Calculated properties

According to DFT (LDA), monoclinic SSe₃Zn₄ (Cm) has a theoretical Eg of 1.44 eV. At the GLLB-SC level, rhombohedral IInLiP (R3m) (at 1 gigapascals) shows a conduction-band effective mass of 0.41 m_e. According to DFT-PBEsol, monoclinic Ce₃O₈Zr (C2/c) ((010) plane strained biaxially by +1.2%) has a ΔE vs. the undeformed cell of 4.147 meV/atom and an average in-plane stress (tensile positive) of 4.274 GPa. According to PBE+D3(BJ), monoclinic GeO₆Se₂ (P2₁/c) has a theoretical direct band gap of 4.129 eV. When it is measured, the band gap is 5.27 eV (powder, optical diffuse reflectance).